Simulation summary

| formula | space group | experiment | functional | remark | result |
|---|---|---|---|---|---|
| LaPO4 (lanthanum phosphate) | P21/c | - | vdW-DF2 | - | elastic constant C33 163 GPa; elastic constant C44 43.8 GPa; elastic constant C66 42.3 GPa |
| stolzite (PWO) | - | formation enthalpy = -1121 kJ/mol (298 K) | vdW-DF3-opt2 | - | ΔHf -2.07 eV/atom |
| γ-indium monoselenide | R3m | band gap = 1.22 eV (modulated reflectance at room temperature) | HSE06+D3 | - | theoretical VBM–CBM gap 1.13 eV |
| rock-salt europium telluride | - | EuTe (Fm-3m): highest zone-centre phonon = 110 cm⁻¹ (at 5 K, by far-infrared transmission, on a film) | B3LYP | without LO-TO splitting | top zone-centre optical mode 92 cm-1 |